Simulation summary

At the DFT (PBEsol) level, trigonal CuCo in P-3m1 (at the lattice parameters of RhCo) shows a net magnetization of 0.00 μ_B/atom.

Experimentally, ScFe2 (P63/mmc) has a net moment of 0.967 μB/atom (at 4.2 K, by magnetometry). According to r2SCAN meta-GGA, hexagonal Laves phase ScFe2 has a net magnetization of 1.05 μ_B/atom.

At the r2SCAN meta-GGA level, trigonal NaFeTiF6 in P321 shows a net magnetization of 0.26 μ_B/atom.

According to DFT (PBE), MnFeC2O6 in R-3 has a net magnetization of 0.10 μ_B/atom.

At the r2SCAN meta-GGA level, hexagonal Ba3VRu2O9 in P63/mmc shows a net magnetization of 0.00 μ_B/atom.

Experimentally, Ni (Fm-3m) has a saturation moment per atom of 0.606 μB (at absolute zero). At the SCAN level, nickel shows a net magnetization of 0.75 μ_B/atom.

At the r2SCAN meta-GGA level, tau-AlMn in P4/mmm shows a net magnetization of 1.54 μ_B/atom.

At the rev-vdW-DF2 level, triclinic nickel(II) hexafluoroantimonate in P-1 shows a net magnetization of 0.13 μ_B/atom.

At the DFT-LDA level, MnSnCl6 in R3 (+3% biaxial strain in the (0001) plane, other dimensions held) shows a net magnetization of 0.62 μ_B/atom.

At the RPBE level, tetragonal RbYCr2O6 in P4/mmm (-2.4% [100] uniaxial strain) shows a net magnetization of 0.40 μ_B/atom.

According to r2SCAN+rVV10, tetragonal BaCaVO4 in I4mm (at the lattice parameters of SrCaVO4) has a net magnetization of 0.13 μ_B/atom.

At the DFT (PBEsol) level, orthorhombic NbRuCoAg in Pmmm shows a net magnetization of 0.19 μ_B/atom.

According to DFT (PBE), orthorhombic TaNb2Ni3 in Pmma has a net magnetization of 0.00 μ_B/atom.

According to DFT (PBEsol), monoclinic Nb4VCr2N7 in C2/m (remark: doubtful) has a net magnetization of 0.23 μ_B/atom.

According to r2SCAN meta-GGA, monoclinic Na2Sb2Ni2O7 in C2/m has a net magnetization of 0.00 μ_B/atom.

At the r2SCAN meta-GGA level, cubic Sc2MnS4 in Fd-3m (+1.6% [001] uniaxial strain) shows a net magnetization of 0.71 μ_B/atom.

At the DFT (PBEsol) level, monoclinic Co2ZnO3 in C2/m (ferromagnetic order) shows a net magnetization of 1.00 μ_B/atom.

According to AM05, LiSrTiH6 in F-43m (-3% uniaxial strain along [111]) has a net magnetization of 0.11 μ_B/atom.

According to DFT (PBEsol), rhombohedral NbV2MoS6 in R3 (+0.5% (0001) biaxial strain) has a net magnetization of 0.07 μ_B/atom.

According to DFT-LDA, hexagonal VSSe in P-6m2 has a net magnetization of 0.00 μ_B/atom.

According to HSE06 hybrid DFT, rhombohedral MgCr4Se8 in R3m has a net magnetization of 0.79 μ_B/atom.

According to DFT (PBE), orthorhombic Ir2Co3 in Immm (-1.5% (001) biaxial strain) has a net magnetization of 0.94 μ_B/atom.

At the DFT (PBE) level, monoclinic Zr3NiGe3 in C2/m shows a net magnetization of 0.00 μ_B/atom.

At the DFT (PBE) level, cubic FePdAgIn in F-43m (at a pressure of 4 GPa) shows a net magnetization of 0.77 μ_B/atom.